Au2Ag2Sn [C2/c] by DFT (r2SCAN) -> V/N 18.6 Å³ per atom
CdHg4Se2Te3 [I-4m2] by MACE-MPA-0 (machine-learned potential) -> V/N 34.6 Å³ per atom
Ti4Bi3Sb [R3] by hybrid DFT (HSE06) -> V/N 20.7 Å³ per atom
YRu2Ge2 [I4/mmm] by DFT (r2SCAN) -> V/N 17.6 Å³ per atom [experiment: volume = 17.56 Å³/atom (diffraction)]
orthorhombic Cu3NaS2Se2Zr [Cmm2] by hybrid DFT (HSE06) -> V/N 22.7 Å³ per atom
rhombohedral As2HfMg [R3m] by DFT-PBEsol -> V/N 20.4 Å³ per atom
Ca2Zn3Al [P63/mmc] by HSEsol -> V/N 19.9 Å³ per atom
TbVO4 [I41/amd] by DFT-PBEsol -> V/N 13.3 Å³ per atom [experiment: volume = 13.44 Å³/atom (diffraction)]
CaB2F8 [C2/m] by rev-vdW-DF2 -> V/N 12.4 Å³ per atom [experiment: CaB2F8 (Pbca): volume = 12.56 Å³/atom (diffraction)]
hexagonal BiFS [P6_3mc] by hybrid DFT (HSE06) -> V/N 22.2 Å³ per atom
monoclinic As2In5P2Sb [Cm] by MACE-MPA-0 (machine-learned potential) -> V/N 29.4 Å³ per atom
FeCo4Pt6Cu [Pmm2] by DFT-PBEsol -> V/N 13.1 Å³ per atom
Ta3WSTe7 [Cm] by rev-vdW-DF2 -> V/N 25.5 Å³ per atom
monoclinic Bi2F8Zn [C2/m] by hybrid DFT (HSE06) -> V/N 14.8 Å³ per atom
monoclinic ruthenium oxide (RuO2) [C2/m] by r²SCAN+rVV10 -> V/N 11.0 Å³ per atom [experiment: RuO2 (P42/mnm): volume = 10.45 Å³/atom (diffraction)]
monoclinic PbPd7Sn7 [Pm] by DFT (r2SCAN) -> V/N 20.4 Å³ per atom
orthorhombic Ag3Cl5FK [Amm2] by DFT (r2SCAN) -> V/N 24.2 Å³ per atom
tetragonal Ca3CuN2O [P4/mmm] by r²SCAN+rVV10 -> V/N 14.7 Å³ per atom
rhombohedral MoTa4 [R-3m] by DFT-PBEsol -> V/N 17.1 Å³ per atom
Ba2YNbO6 [Fm-3m] by DFT-PBEsol -> V/N 14.9 Å³ per atom [experiment: volume = 14.99 Å³/atom (diffraction)]
monoclinic As4MoTa [P2/m] by MACE-MPA-0 (machine-learned potential) -> V/N 17.7 Å³ per atom
orthorhombic AsCdGeP [I2_12_12_1] by DFT-PBEsol -> V/N 23.5 Å³ per atom
orthorhombic Al2GaGd3Ni3 [Amm2] by SevenNet-0 (machine-learned potential) -> V/N 18.5 Å³ per atom
tetragonal Mo3Ni2Ru3 [P4mm] by DFT-PBEsol -> V/N 13.4 Å³ per atom